DFT results

Crystal & Symmetry & System & Theory & Remark & Calculated band gap E_g [eV] & observed \\
\hline
Ga2AlN3 & P-3m1, no. 164 & - & GGA-PBEsol & - & 1.60 & Ga2AlN3 (alloy, P63mc): band gap 4.09 eV (film, photoluminescence peak) \\
Si & P2_1/m, no. 11 & 8 GPa & HSE & - & 0.71 & Si (diamond cubic, Fd-3m) at ambient pressure: band gap 1.17 eV (0 K, literature experimental gap versus temperature) \\
Y4RuZn3 & P4/mmm & - & HSE & - & 0.00 & - \\
InFeB2O6 & R-3 & +2% uniaxial strain along [11-20], other dimensions held & HSE & not the ground state & 3.46 & - \\
GaAsO4 & C222_1, no. 20 & lattice parameters set to GaPO4 values & r²SCAN & - & 4.13 & - \\
Cs2AuBr & R-3m, no. 166 & - & WC & - & 2.98 & - \\
anti-ThCr2Si2-type Gd2BiO2 & - & ε_biax = -2% in the (001) plane & SCAN+rVV10 & - & 0.00 & - \\
Tl2GeSeTe & P21/m & - & GGA-PBEsol & - & 0.32 & - \\